formula & symmetry & system & functional & remark & result & observed \\
\hline
γ-gallium monoselenide & - & +3% shear strain between [11-20] and [1-100] & r²SCAN+D3(BJ) & - & min. optical phonon freq. at Γ (imag. as negative) 58.93 cm^-1 & - \\
copper cadmium germanium selenide & I-4, no. 82 & on the lattice of Cu2ZnGeSe4 & SevenNet-l3i5 (machine-learned potential) & - & min. optical phonon freq. at Γ (imag. as negative) 39.55 cm^-1 & - \\
La2 Lu1 N1 Sn1 & P4/mmm, no. 123 & - & PBEsol & - & formation energy per atom -1.04 eV per atom & - \\
AgBiOSe & P4/nmm & -3% biaxial strain in the (110) plane & r2SCAN & - & calculated minimum direct energy gap 0.942 eV & - \\
Bi1 Co1 S1 & Pmn2$_1$, no. 31 & +0.75% biaxial strain in the (010) plane & SevenNet-l3i5 (machine-learned potential) & without LO-TO splitting & highest phonon wavenumber at q = 0 (without LO–TO splitting) 274 cm^-1 & - \\
Ag1 Ni1 Zr2 & Fm-3m, no. 225 & - & PBEsol & - & incompressibility 136 GPa & - \\
2H-tungsten(IV) sulfide & P6$_3$/mmc, no. 194 & - & PET-OMAD-S+D3(BJ) (machine-learned potential) & - & V/N 16.5 Å³ per atom & volume = 17.68 Å³/atom (diffraction) \\
Cd1 O16 W4 Zn3 & P2, no. 3 & +2% biaxial strain in the (100) plane & PBEsol & - & V/N 11.6 Å³ per atom & - \\
F6 Li1 Sr1 Zn1 & P312, no. 149 & - & HSE06 & - & min. optical phonon freq. at Γ (imag. as negative) -395.4 cm^-1 & - \\
As1 Ga5 N4 & Imm2, no. 44 & - & HSE06 & - & V/N 13.2 Å³ per atom & - \\
C1 Fe1 Y2 Zn1 & P4/mmm, no. 123 & - & PBEsol & - & cell length a 4.898 Å; lattice parameter c 3.622 Å; ρ$_{calc}$ 5.944 g cm⁻³; average nearest-neighbor distance 2.313 Å; mean interatomic distance between iron and its 2 nearest neighbouring atoms 1.811 Å & - \\
La2CuZnSi2 & P-6m2 & - & PET-OMAD-S (machine-learned potential) & - & polycrystalline shear modulus in the Voigt-Reuss-Hill approximation 45.83 GPa; aggregate Young's modulus Y (VRH) 115.4 GPa; C$_{11}$ 167.3 GPa; C$_{12}$ 51.00 GPa; C$_{13}$ 53.70 GPa; C$_{33}$ 93.24 GPa & - \\
O6 Pb1 Sn2 Sr1 & Imm2, no. 44 & - & HSE06 & - & V/N 13.4 Å³ per atom & - \\
As1 Br1 Mg1 Se2 & C2/m, no. 12 & - & r2SCAN & without LO-TO splitting & highest phonon wavenumber at q = 0 (without LO–TO splitting) 290 cm^-1 & - \\
KNaMgZnP2 & Pmm2 & - & WC & doubtful: it includes the strain energy of another functional's geometry & KNaMg$_2$P$_2$–KNaZn$_2$P$_2$ mixing energy (P4mm endmembers as reference) -4.674 meV atom⁻¹ & - \\
KNa2Au3As2 & R-3m & - & PET-OMAD-S (machine-learned potential) & - & C$_{44}$ 14.73 GPa; isotropic Poisson ratio (VRH) 0.327; longitudinal wave velocity of the polycrystalline aggregate 2.624 km/s; v$_t$ (polycrystal) 1.330 km/s; θ$_D$^el 155.0 K & - \\